{"formula": "CuBr2", "sg": "P-3m1", "xc": "rev-vdW-DF2", "remark": "without LO-TO splitting", "highest Γ-point phonon frequency [cm^-1]": 159}
{"formula": "CdSnO2", "sg": "P4mm", "case": "at 1.5 GPa", "xc": "LDA", "remark": "doubtful: the gap is so narrow that the bands may be inverted", "electron band mass [m0]": 0.31}
{"formula": "MoPtNiAl3", "sg": "Amm2", "case": "[100] axis strained uniaxially by +2.4%", "xc": "PBEsol", "volume per atom [Å³/atom]": 14}
{"formula": "alpha-Sn", "xc": "PBE", "ν_VRH": 0.248, "empirically predicted hardness HV [GPa]": 3.101, "longitudinal acoustic velocity (polycrystalline average) [km s⁻¹]": 3.406, "transverse acoustic velocity vT in polycrystalline form [km s⁻¹]": 1.970, "θD^el [K]": 194.9, "measured": "Debye temperature = 210 K (gray, calorimetric, low-temperature limit); Sn (I41/amd): Poisson's ratio = 0.33 (293 K, annealed), Vickers hardness = 5 kgf/mm², or 0.049 GPa (typical value), longitudinal speed of sound = 3320 m/s (298 K, rolled), transverse speed of sound = 1670 m/s (298 K, rolled)"}
{"formula": "YAlN2", "sg": "C2/m", "xc": "PBE", "lowest zone-center optical phonon frequency (negative if imaginary) [cm^-1]": 150.6, "mean clamped-ion dielectric constant": 5.931, "isotropically averaged refractive index n(λ → ∞)": 2.435}
{"formula": "cotunnite-type SrH2", "xc": "GLLB-SC", "electron band mass [m0]": 0.65}
{"formula": "Cd6SeTe5", "sg": "P-3m1", "xc": "PBEsol+D3", "remark": "doubtful", "density of states within about 0.4 eV of the Fermi energy [states/eV per atom]": 0.303}
{"formula": "HfH2", "sg": "I4/mmm", "case": "on the lattice of TiH2", "xc": "MACE-MPA-0 (machine-learned potential)", "remark": "doubtful: it relaxed to a cell whose proportions differ from the given one's by over 8%; without LO-TO splitting", "highest Γ-point phonon frequency [cm^-1]": 1562}
{"formula": "GeS", "case": "ultrathin sheet", "xc": "LDA", "electron band mass [m0]": 0.17}
{"formula": "CsAu3O2", "sg": "P-3m1", "case": "-2.25% biaxial strain in the (10-10) plane", "xc": "HSE06@PBE", "theoretical band gap [eV]": 2.7}
{"formula": "Ge3Si3N8", "sg": "C2", "case": "[100] axis strained uniaxially by +0.5%", "xc": "HSE06@PBE", "theoretical minimum direct band gap [eV]": 4.326}
{"formula": "Ni3Sb2PBr", "sg": "C2", "xc": "MACE-MPA-0 (machine-learned potential)", "remark": "without LO-TO splitting", "highest Γ-point phonon frequency [cm^-1]": 345}
{"formula": "CsAgO", "sg": "I4/mmm", "case": "[100] axis strained uniaxially by +1.5%", "xc": "CHGNet 0.3.0 (machine-learned potential)", "volume per atom [Å³/atom]": 28, "measured": "unstrained CsAgO (I4/mmm): volume = 26.96 Å³/atom (diffraction)"}
{"formula": "YGaN2", "sg": "P3m1", "xc": "PBEsol", "static k value": 14}
{"formula": "NaCl-type InTe", "xc": "PBEsol", "volume per atom [Å³/atom]": 29, "measured": "volume = 29.22 Å³/atom (diffraction)"}
{"formula": "PtNiGe2", "sg": "P21/m", "xc": "vdW-DF-cx", "density of states within about 0.2 eV of the Fermi energy [states/eV per atom]": 0.378}